First-principles data

GGA-PBEsol predicts that Ge1 Si1 (No. 187) (remark: without LO-TO splitting) has a highest optical phonon frequency at Γ of 462 cm^-1. Measurements on Si0.5Ge0.5 (diamond-type random alloy, Fd-3m) find a highest zone-centre phonon of 490 cm⁻¹ (film, 300 K, Raman scattering).